As measured, ScOCl (Pmmn) has a formation enthalpy of -957.3 kJ/mol (298 K). With r2SCAN+rVV10, we obtain for orthorhombic scandium oxychloride (ScOCl) (space group Pmmn) an enthalpy of formation of -3.33 eV atom⁻¹.
Calculations on Li2InGaTe4 (space group I-4) with r2SCAN yield a total magnetic moment per atom of 0.00 μB per atom.
Calculations on monoclinic FeCr₃O₄(OH)₄ (space group Cm) with r2SCAN yield a cell volume per atom of 8.0 Å3/atom.
Calculations on NaCuO2 (space group P4/mmm) with PBE yield a theoretical energy gap of 0.00 eV.
As measured, LiAlSi2O6 (C2/c) has a formation enthalpy of -3054 kJ/mol (298.15 K, critical compilation of experimental data). With r2SCAN, we obtain for spodumene (LiAlSi₂O₆) an enthalpy of formation of -3.03 eV atom⁻¹.
Calculations on hexagonal Sr₇Au₃ (space group P6₃mc) with PBE yield a total magnetic moment per atom of 0.00 μB per atom.
Experimentally, LiNO3 (R-3c) has a density of 2.38 g/cm³ (hexagonal). Calculations on rhombohedral lithium nitrate (LiNO₃) (space group R3̄c) with r2SCAN yield a ρ of 2.42 g cm⁻³, an energy relative to the most stable decomposition products of -268 meV per atom and a cohesive energy of 4.01 eV atom⁻¹.
Calculations on BaGa2Ge2O8 (space group C2/c) with r2SCAN+rVV10 yield a total magnetic moment per atom of 0.00 μB per atom.
Calculations on monoclinic Fr₂ThCdPo₄ (space group C2) with r2SCAN+rVV10 yield a total magnetic moment per atom of 0.00 μB per atom.
Calculations on Y2U2S3 (space group R-3m) with r2SCAN yield a bulk elastic modulus of 123 GPa.
With HSE06, we obtain for KAcS2 (space group P63/mmc) a theoretical energy gap of 3.72 eV.
Calculations on monoclinic NaLuSi₂O₄(OH)₄ (space group P2₁) with r2SCAN+rVV10 yield a ρ of 4.36 g cm⁻³ and a cohesive energy of 5.35 eV atom⁻¹.
With r2SCAN+D4, we obtain for triclinic AuTaCl₇ (space group P1) a ρ of 4.15 g cm⁻³ and an energy relative to the most stable decomposition products of 19 meV per atom.
Calculations on LiHSe (space group P4/nmm) with r2SCAN+rVV10 yield a total magnetic moment per atom of 0.00 μB per atom.
Calculations on orthorhombic TmHf₄Ni₅ (space group Amm2) with r2SCAN yield an enthalpy of formation of -0.48 eV atom⁻¹.
Calculations on TaNCl (space group Pmmn) (compare: mixture) with LDA yield a volume in the local-density approximation of 16.42 Å3/atom and a LDA-calculated formation enthalpy ΔH_f at 0 K of -1.461 eV atom⁻¹.
With r2SCAN, we obtain for orthorhombic CsRbAu₂O₂ (space group Immm) a ρ of 6.96 g cm⁻³, an energy relative to the most stable decomposition products of 7 meV per atom and a cohesive energy of 3.26 eV atom⁻¹.
Calculations on K2U3O9 (space group P4mm) with r2SCAN yield a largest local moment of 0.92 μ_B, a magnetization of 0.00 T and an energy of the lowest non-ferromagnetic order relative to the ferromagnetic state of -13 meV per magnetic atom.
With PBE, we obtain for cubic TmMgPt₂ (space group Fm3̄m) a ρ of 13.07 g cm⁻³, an energy relative to the most stable decomposition products of 31 meV per atom and a N(E_F) of 0.46 per eV per atom.
With r2SCAN, we obtain for tetragonal Sr₅Co₂Fe₂O₁₁ (space group I4/mmm) a ρ of 5.29 g cm⁻³ and a cohesive energy of 5.26 eV atom⁻¹.
Calculations on tetragonal NaBeP (space group P4/nmm) with r2SCAN+rVV10 yield a ρ of 2.24 g cm⁻³, an energy relative to the most stable decomposition products of 20 meV per atom and a cohesive energy of 3.42 eV atom⁻¹.
Calculations on tetragonal YCoC (space group P4₂/mmc) with r2SCAN yield a bulk elastic modulus of 135 GPa.
Calculations on trigonal Ba₂IF₃ (space group P3̄m1) with an optimally tuned hybrid (PBE-based, with a spin-orbit correction) yield a theoretical E_g^dir − E_g (optimally tuned hybrid) of 0.00 eV.
With r2SCAN, we obtain for rhombohedral Cs₂Fe₂O₃F₂ (space group R32) a cell volume per atom of 23.3 Å3/atom.
Calculations on monoclinic NaGaH₃ (space group C2/m) with HSE06 yield a theoretical minimum direct band gap of 3.96 eV and a ρ of 2.33 g cm⁻³.
In the lab, EuBr2 (tetragonal, P4/n) shows a formation enthalpy of -719.6 kJ/mol, or -2.486 eV/atom (298.15 K). With r2SCAN+rVV10, we obtain for orthorhombic europium dibromide (EuBr₂) (space group Pnma) an enthalpy of formation of -2.33 eV atom⁻¹.
Calculations on cubic perovskite rubidium manganese trichloride (bands: r2scan) with constrained RPA (on r2SCAN's bands without spin) yield a Hubbard parameter U of the frontier d bands in the constrained random-phase approximation of 5.0 eV, a Hund's exchange J_H of the frontier d bands from constrained RPA of 0.52 eV, a cRPA U/W ratio of the frontier d bands of 1.55 and an ion-to-ion electron-transfer cost over the orbitals' spread due to hopping of 3.36.
With r2SCAN+rVV10, we obtain for tetragonal K₂MgCl₄ (space group I4/mmm) a total magnetic moment per atom of 0.00 μB per atom.
With r2SCAN+U, we obtain for Ba3Fe2O5 (space group Immm) a ρ of 5.95 g cm⁻³ and an energy relative to the most stable decomposition products of 19 meV per atom.
Calculations on tetragonal Rb₂HgF₄ (space group I4/mmm) with HSE06 yield a theoretical energy gap of 3.57 eV.
With r2SCAN+rVV10, we obtain for monoclinic Mg(SO₃F)₂·2H₂O (space group P2₁/c) a theoretical minimum direct band gap of 6.39 eV.
Calculations on orthorhombic Ba₅PdCd₂ (space group Fmmm) with r2SCAN yield an enthalpy of formation of -0.33 eV atom⁻¹.